* AlP$_3$O$_9$ (#122): DD-r2SCANH bandgap difference (lowest direct − fundamental, DD-r2SCANH) 0.00 eV
* beta-AlNaO$_2$: DFT (r2SCAN) calculated density 2.77 g cm⁻³, E$_{hull}$ (compound itself excluded from the hull) -107 meV atom⁻¹, cohesive energy per atom 5.40 eV per atom; vs expt.: density = 2.74 g/cm³ (β)
* Gd$_2$S$_3$ (#62): DFT (r2SCAN) shear elastic modulus 43 GPa, tensile modulus 110 GPa
* Cr$_4$K$_3$F$_{12}$ (#229): DFT (r2SCAN) magnetic moment per atom 0.79 μB/atom
* RbPO$_3$ (#20): hybrid DFT (HSE06) calculated energy gap 6.98 eV
* Rh$_6$Nb$_2$B (#164): DFT (r2SCAN) calculated density 10.88 g cm⁻³, cohesive energy per atom 6.26 eV per atom, total DOS at the Fermi energy 0.687 per eV per atom
* Cs3BaCa2Bi3 (Pmmn): hybrid DFT (HSE06) calculated lowest direct bandgap 1.47 eV
* Au$_3$Cs$_3$P$_2$ (#63): hybrid DFT (HSE06) calculated energy gap 1.78 eV
* LiCuO2 (R-3m): r2SCAN+rVV10 energy of the lowest non-ferromagnetic order relative to the ferromagnetic state -13 meV per magnetic atom
* Lu2WO6 (P2/c): hybrid DFT (HSE06) calculated lowest direct bandgap 4.81 eV, calculated density 9.70 g cm⁻³, E$_{hull}$ (compound itself excluded from the hull) -13 meV atom⁻¹
* 2-MnP4 (P-1): DFT (PBE) magnetic moment per atom 0.00 μB/atom
* NiLi$_2$F$_5$ (#12), transition: Néel: r2SCAN+U fit to orders, mean field T_N^MF (total-energy mapping) 301 K
* L10 PdFe: r2SCAN with spin-orbit coupling in second variation orbital moment m$_L$ of the most magnetic atom calculated with r²SCAN 0.055 μB
* TaWSi (Pnma): DFT (PBE) magnetic moment per atom 0.00 μB/atom
* CaC$_4$O$_4$ (#141): DFT (r2SCAN) compression modulus 68 GPa
* chalcopyrite AlAgSe$_2$: hybrid DFT (HSE06) mean atomic volume 24.8 Å3/atom; vs expt.: volume = 23.83 Å³/atom (diffraction)
* Co4AsP3 (Pm): DFT (r2SCAN) maximum local moment m$_{max}$ 0.36 μB, μ_0M_s 0.15 T, absolute DOS spin polarization at E$_F$ 50 %, energy of the lowest non-ferromagnetic order relative to the ferromagnetic state 11 meV per magnetic atom
* KCoAsO4 (P63): r2SCAN+U calculated lowest direct bandgap 3.10 eV
* CrGeO4 (I41md): r2SCAN+U mean atomic volume 9.4 Å3/atom
* MgRbSeBr (#29): DFT (r2SCAN) E$_f$ -1.67 eV per atom
* WRb$_2$O$_4$ (#227): DFT (PBE) calculated density 4.82 g cm⁻³, E$_{hull}$ (compound itself excluded from the hull) 60 meV atom⁻¹, cohesive energy per atom 5.36 eV per atom
* AlSr$_2$SbO$_6$ (#225): DFT (r2SCAN) calculated density 5.94 g cm⁻³, E$_{hull}$ (compound itself excluded from the hull) -41 meV atom⁻¹, cohesive energy per atom 5.46 eV per atom
* AlOCl (#59): optB86b-vdW mean atomic volume 15.0 Å3/atom; vs expt.: volume = 16.71 Å³/atom (diffraction)
* IrZr$_2$ (#227): DFT (r2SCAN) magnetic moment per atom 0.00 μB/atom
* HoO(OH) (Pmn21): DFT (PBEsol) static ε$_r$ 12.1
* Rh$_3$ReHf$_3$Mg (#160): DFT (PBE) E$_f$ -0.71 eV per atom
* MgLi$_2$S$_2$ (#164): r2SCANh mean atomic volume 16.0 Å3/atom
* Al$_2$CoO$_4$ (#227): r2SCAN+U maximum local moment m$_{max}$ 2.50 μB, μ_0M_s 0.00 T, energy of the lowest non-ferromagnetic order relative to the ferromagnetic state -11 meV per magnetic atom; vs expt.: ordered moment = 1.9 μB (spinel, for Co, 3 K, neutron powder diffraction)
* post-perovskite RhCaO$_3$, j: 0.35, double counting: following, kelvin: 600: PBEsol+DMFT at 600 K with J = 0.35 eV DMFT magnetic-ion character of the band-edge states (lesser of the two edge values, 0 if there is no gap or a broad band defines it) 0.0 %
* Mn$_2$CdCaO$_6$ (#31): DFT (r2SCAN) maximum local moment m$_{max}$ 2.43 μB, μ_0M_s 0.00 T, energy of the lowest non-ferromagnetic order relative to the ferromagnetic state -27 meV per magnetic atom
* Sb$_2$AsTe$_2$ (#12): r2SCAN+rVV10 mean atomic volume 30.6 Å3/atom
* ClF$_5$ (#62): r2SCAN+rVV10, harmonic r2SCAN frequency of the lowest optical mode at Γ (negative values denote imaginary frequencies) -21 cm-1, highest zone-centre mode frequency from r²SCAN, neglecting LO–TO splitting 751 cm-1, min. cell-doubling phonon freq. (r2SCAN, imaginary as negative) -21 cm-1, frequency of the most unstable phonon mode from r2SCAN (negative, or 0 if all modes are stable) -21 cm-1, upper limit of the r2SCAN phonon spectrum 809 cm-1